[DFT-PBEsol] TaRh2Al (P4/mmm): heat of formation = -0.81 eV/atom
[r2SCAN+rVV10] Ni4MnCu3 (Fmm2) (remark: doubtful: it includes the strain energy of another functional's geometry): heat of formation = -0.02 eV/atom
[DFT (r2SCAN)] CaSnO3 (R-3), (0001) plane strained biaxially by -2%: εs = 9.7; vs experiment: unstrained CaSnO3 (perovskite, Pnma): static permittivity 14 (ceramic, 293 K, at 1 MHz)
[MACE-MPA-0+D3(BJ) (machine-learned potential)] Sc4S4TeSe (Imm2): mean atomic volume = 30.6 A^3/atom
[DFT-PBEsol] InSiCN (P3m1): mean atomic volume = 12.5 A^3/atom
[DFT (r2SCAN)] InGa2Se2 (R3m): mean atomic volume = 23.0 A^3/atom
[hybrid DFT (HSE06)] NbIr5Al4 (P4/mmm): calculated band gap = 0.00 eV
[hybrid DFT (HSE06)] YAl2Ga2 (I4/mmm): mean atomic volume = 19.8 A^3/atom
[hybrid DFT (HSE06)] Pd4AuSn (C2/m): min. optical phonon freq. at Γ (imag. as negative) = 94.15 1/cm
[WC] CaNi2Ga (P6_3/mmc): density of states within about 0.2 eV of the Fermi energy = 0.601 states/eV per atom
[DFT-PBEsol] TlZnF3 (Pm-3m): effective mass of electrons = 0.52 m_e
[DFT (r2SCAN)] gamma-SrRh2As2, [001] axis strained uniaxially by +1.2%: min. optical phonon freq. at Γ (imag. as negative) = 92.28 1/cm
[DFT-PBEsol] RbSnInBr4Cl2 (C2) (remark: doubtful: the cell and its end members may not have kept one structure): mixing energy relative to RbSnInCl6 and RbSnInBr6 in the P312 structure = -0.162 meV per atom
[DFT-PBEsol] GaAl3BP5 (R3m): min. optical phonon freq. at Γ (imag. as negative) = 65.06 1/cm
[PET-OMAD-S (machine-learned potential)] Li3Sb (Immm): mean atomic volume = 17.0 A^3/atom; vs experiment: Li3Sb (Fm-3m): volume 17.64 Å³/atom (diffraction)
[DFT-PBEsol] Ti2NbAl3 (P-3m1) (remark: without LO-TO splitting): highest Γ-point phonon frequency = 344 1/cm
[r2SCAN+D3(BJ)] Sc2ZnO4 (R3m), at p = 12 GPa: calculated Eg (direct) = 3.762 eV
[DFT-PBEsol] TiNbW2N4 (Pmm2): incompressibility = 357 GPa
[r2SCAN+D3(BJ)] Ag2GeS2Te (Imm2): calculated band gap = 0.44 eV
[MACE-MPA-0 (machine-learned potential)] Cd3ZnSTe3 (R3m): heat of formation = -0.50 eV/atom
[MACE-MPA-0+D3(BJ) (machine-learned potential)] Ca4Bi6O13 (Amm2) (remark: without LO-TO splitting): highest Γ-point phonon frequency = 655 1/cm
[MS1] thortveitite-type In2Ge2O7: heat of formation = -1.74 eV/atom
[r2SCAN+SOC] Ca3Ag2Al (P4/mmm): heat of formation = -0.26 eV/atom
[PET-OMat-S (machine-learned potential)] Co2NiAl3 (C2/m), -1.5% biaxial strain in the (001) plane (remark: without LO-TO splitting): highest Γ-point phonon frequency = 410 1/cm
[mTASK] SrMgSe4 (I222): hole eff. mass (directional harmonic avg.) = 0.713 m_e
[HSE12s] L21 TaFe2Al, (110) plane strained biaxially by +1.6%: calculated Eg (direct) = 1.611 eV
[TM] HfRuCuSi2 (I-4m2), (001) plane strained biaxially by +1.5%: density of states within about 0.2 eV of the Fermi energy = 0.647 states/eV per atom, E_strained − E_unstrained = 4.443 meV per atom, average of the two in-plane principal stresses (tension taken as positive) = 3.471 GPa
[hybrid DFT (HSE06)] Pb4SSe2Te (R3m) (remark: doubtful): effective mass of electrons = 0.15 m_e
[DFT (r2SCAN)] ZrAuRh (I4mm): heat of formation = -0.73 eV/atom
[DFT (r2SCAN)] Cs2MgPbS4 (I-42m): Γ-point frequency of the computational cell's topmost phonon branch = 328.3 1/cm
[DFT (r2SCAN)] PdInO2 (R-3m): density ρ = 7.514 g/cm^3, avg. NN distance rNN = 2.053 Å, a = 3.222 Å, unit-cell edge length c = 18.68 Å, average of the 6 shortest interatomic distances from the In site = 2.158 Å
[DD-PBE0] TiSiO4 (Pnc2): calculated band gap = 4.15 eV